Computed values

At the r2SCAN level, V4Cu3Ni (Fmm2) shows a volume per atom of 12.1 Å^3/atom.
According to HSE12, FeCu8 (I4/mmm) (remark: not the ground state) has a calculated band gap Eg of 0.00 eV.
At the DSH level, a neutral La self-interstitial in CsLaPbF6 (P3) (calculated in a cell of 27 atoms) (remark: doubtful) shows a calculated energy separation between the highest filled and lowest empty states of 0.000 eV, a net spin magnetic moment per cell of 0.000 Bohr magnetons and a largest on-site spin moment of 0.000 Bohr magnetons.
According to r²SCAN+rVV10, Ti6PdSn (Pm-3) has an average DOS within approximately ±0.4 eV of the Fermi level of 1.103 states/eV per atom.
At the B3LYP level, Gd incorporated on the Ba sublattice in rhombohedral Ba2BiTaO6 (1 out of 8) shows a calculated max. energy gap near EF of 2.110 eV, a calculated energy separation between the highest filled and lowest empty states of 1.553 eV, a net spin magnetic moment per cell of 8 Bohr magnetons and a largest on-site spin moment of 6.879 Bohr magnetons. Measurements on Ba2BiTaO6 (R-3) find a band gap of 3.2 eV (film, 40 nm, optical absorption).
According to PBEsol, CaIr2Sn2 (P4/nmm) has an average DOS within approximately ±0.4 eV of the Fermi level of 0.470 states/eV per atom.
At the r²SCAN+D3(BJ) level, Re incorporated on the Al sublattice (next to 1 N) in Al6C3N2 (R-3m) (1 out of 24) shows an energy of substitution of 4.29 eV.
At the HSE06 level, the (11-20) surface of Co5Pd3 (P3m1) (5.2 Å slab) shows a calculated band gap Eg of 0.00 eV.
According to optB88-vdW, the (11-20) surface of Rh2Zn4GeSi (P-6m2) (6.1 Å film) has a work function of 4.91 eV.
At the PBEsol+SOC level, H2MnOCl2 (Pnma) shows a largest on-site spin moment of 4.466 Bohr magnetons and a max. abs. orbital moment on a single atom of 0.001 Bohr magnetons.
At the PBEsol+DMFT level, Nb incorporated on the vanadium sublattice in VGa2O4 (Imma) (1 out of 4) shows a largest local d moment surviving at long times in the paramagnet of 2.901 Bohr magnetons and a maximum instantaneous local moment of a d shell of 2.984 Bohr magnetons.
At the PBEsol level, a neutral Na interstitial in Rb3NaRu2O8 (P-3m1) (28-atom cell) (remark: doubtful) shows a calculated max. energy gap near EF of 0.323 eV.
According to PET-OMat-S (machine-learned potential), PbGe3STe2Se (Cm) (remark: doubtful: the cell and its end members may not have kept one structure) has a formation energy referenced to the Cm phases of PbGe3SSe3 and PbGe3STe3 of 3.494 meV per atom.
At the LDA+SOC level, the (001) surface of Hf2N (Pnnm) (6.4 Å slab) shows a work function of 3.59 eV.
According to r2SCAN, a (100) film of ScRhPtIn (about 11 Å thick, with Cd for the outermost In) has a work function of 4.03 eV.
According to WC, CoGeTe (Pbca) (remark: doubtful: the gap is so narrow that the bands may be crossed or inverted) has a calculated band gap Eg of 0.09 eV. In experiments on CoGeTe (Pbca), the band gap is 0.6 eV (orthorhombic, approximate).